In the lab, Ni (Fm-3m) shows a C12 of 153 GPa (298 K), a C44 of 124 GPa (298 K), an ordered moment of 0.6 μB (for Ni, reduced to saturation at 0 K), a Poisson's ratio of 0.3 (fcc, 298 K), a longitudinal speed of sound of 5.8 km/s (isotropic material) and a transverse speed of sound of 3.13 km/s. We ran DFT-LDA on fcc Ni and found that its elastic constant C12 is 206.6 GPa, its elastic constant C44 is 159.6 GPa, its largest spin moment on one atom is 0.637 μB, its Poisson's ratio (Hill average) is 0.303, its longitudinal speed of sound in a polycrystal is 6.469 km/s and its transverse speed of sound in a polycrystal is 3.438 km/s. When Co (Fm-3m) is measured, the C12 is 160 GPa (298 K) and the C44 is 92 GPa (298 K). When Co (cubic close-packed (fcc), nanocrystalline, Fm-3m) is measured, the ordered moment is 1.8 μB (film, 21.6 nm, for Co, 300 K, SQUID magnetometry). We ran DFT (PBE) on face-centered cubic Co and found that its elastic constant C12 is 173.1 GPa, its elastic constant C44 is 147.7 GPa and its largest spin moment on one atom is 1.736 μB.